Simulation summary

We ran DFT (r2SCAN) on Ni6Sn2GeSi [#187] and found that its formation enthalpy is -0.30 eV/atom.
We ran r2SCAN+rVV10 on KPbOF [P4/nmm] and found that its magnetization M is 0.00 Bohr magnetons per atom.
We ran VASP (PBE+U) on Mo(100)|CaO|MnO|MgO at +1% strain and found that its work function W is 2.77 eV, its E_ord is 31.3 meV, its thin-film stress is -1.58 N/m and its interfacial separation energy is 1.72 J/m².
We ran r2SCAN+rVV10 on ZrSn3S6 [Pm] and found that its formation enthalpy is -0.84 eV/atom.
When Be3N2(10-10) [#194] is calculated with r2SCAN+rVV10, the ionization potential (IP) is 5.18 eV.
We ran DFT (r2SCAN) on CsRbNa4O3 [#107] and found that its formation enthalpy is -1.25 eV/atom.
When Ni3OsIr2Pt2 [#99] is calculated with DFT (r2SCAN), the computed band gap Eg is 0.00 eV.
We ran r2SCAN+rVV10 on GdIBrCl [#2] and found that its atomic volume is 37.0 Å³ per atom.
When NiBe2 [#139] is calculated with DFT (PBEsol), the D_calc is 5.05 g/cc and the DOS at the Fermi level is 0.43 per eV per atom.
We ran r2SCAN+rVV10 on Ba2P2S6 [P21/c] and found that its atomic volume is 25.5 Å³ per atom. When Ba2P2S6 (P21/c) is measured, the volume is 25.44 Å³/atom (diffraction).
We ran DFT (r2SCAN) on TiAsTe [#71] and found that its formation enthalpy is -0.76 eV/atom.
When Ca26HgS27 [#225] is calculated with DFT (r2SCAN), the formation enthalpy is -2.37 eV/atom.
We ran r2SCAN, with faces that PET-OMat relaxed and DFT didn't on MgRhP [Pnma] (face: (1 1 2)) and found that its formation energy of a 5 nm nanoparticle (slabs relaxed with an MLIP only) is -0.700 eV/atom.
When Cs2Zn3S4 [#132] is calculated with DFT (r2SCAN), the D_calc is 4.26 g/cc and the cohesive energy is 3.09 eV/atom. Measurements on Cs2Zn3S4 (Cs2Mn3S4 type, Ibam) find a density of 4.22 g/cm³ (directly measured density).
We ran VASP (PBEsol) on GaSe-based alloy (InSe fraction: 30%, dopant: Cd, doping level: 10^16.5/cm³, growth temp.: 530 °C, anion share: 1) and found that its log10 of the hole concentration in cm⁻³ is 16.46, its thermal ionisation energy of the acceptor is 0.0520 eV, its log10 of the compensating charge concentration in cm⁻³ is 15.2 and its supersaturation of the dopant is -0.0670 eV.
We ran DFT (r2SCAN) on the (112) surface of ZrGa2Al [I4/mmm] and found that its surface formation energy is 1.38 J/m².
We ran DFT (r2SCAN) on the (103) surface of PaON [P4/nmm] (remark: perhaps lowered by a distortion) and found that its surface formation energy is 0.92 J/m².
When Na2Hf3Pd5 [#99] is calculated with r2SCAN+rVV10, the atomic volume is 19.4 Å³ per atom.
We ran our DFT code (PBEsol) on HfO2: the (−111) surface of monoclinic HfO2 with 3 O and 2 H added, structure 8b98fa and found that its relative energy (starting structure = 0) is -0.23 eV.
We ran r2SCAN, with faces that a learned potential relaxed and DFT didn't on Ni12Sn3Te2 [#12] and found that its energy of formation of a 5 nm nanocrystal based on surface slabs optimised with an ML potential instead of DFT is -0.005 eV/atom.
We ran DFT (r2SCAN) on Hf2Ga2C [#164] and found that its atomic volume is 16.2 Å³ per atom.
When WS2 containing 10^20.3 Nb atoms/cm³, grown at 1100 °C and anion richness 0.7 (0 = anion-poor, 1 = anion-rich) is calculated with our DFT code (r2SCAN) (remark: an upper limit), the log10 of the compensating charge concentration in cm⁻³ is 12.
When CaIr3B2 [#191] is calculated with DFT (r2SCAN), the formation enthalpy is -0.65 eV/atom.
When CsYZn2Se4 [#164] (spin-unpolarized) is calculated with r2SCAN+rVV10, the D_calc is 5.11 g/cc and the cohesive energy is 3.78 eV/atom.